Calculated properties

formula	space group	system	functional	remark	result	lab value
Al2ZnSe4	I-4	-	PET-OMAD-S (machine-learned potential)	-	bulk modulus B 41 GPa	bulk modulus 43.7 GPa (defect chalcopyrite, second-order Birch-Murnaghan fit, high-pressure X-ray diffraction)
rock-salt SrS	Fm-3m	-	PBEsol	-	atomic volume 26.6 Å^3/atom	volume 27.26 Å³/atom (diffraction)
wurtzite ZnTe	-	at p = 4.5 GPa	LDA	-	harmonic mean of the directional hole effective masses 0.248 m₀	ZnTe (zincblende, F-43m) at ambient pressure: hole mass 0.65 m_e
TiSiC2	P3m1	-	LDA	-	calculated lowest direct bandgap 0.986 eV	-
WC-type NbN	P-6m2	-2% biaxial strain in the (11-20) plane	PET-OMAD-S (machine-learned potential)	without LO-TO splitting	top zone-centre optical mode 575 1/cm	-
NaNCO	R3m	+2% equibiaxial strain in (0001), other strain components zero	r2SCAN	-	average electron effective mass 0.64 m₀	-
GaScN2	R-3m	-	LDA	-	GH 133.7 GPa; E_Hill 339.4 GPa; elastic modulus C11 478.7 GPa; elastic modulus C12 148.9 GPa; elastic modulus C13 124.9 GPa	-
fluorite-type LaH2	Fm-3m	at p = 10 GPa	PET-OMat-S (machine-learned potential)	-	atomic volume 13.2 Å^3/atom	LaH2 (Fm-3m) at ambient pressure: volume 15.09 Å³/atom (diffraction)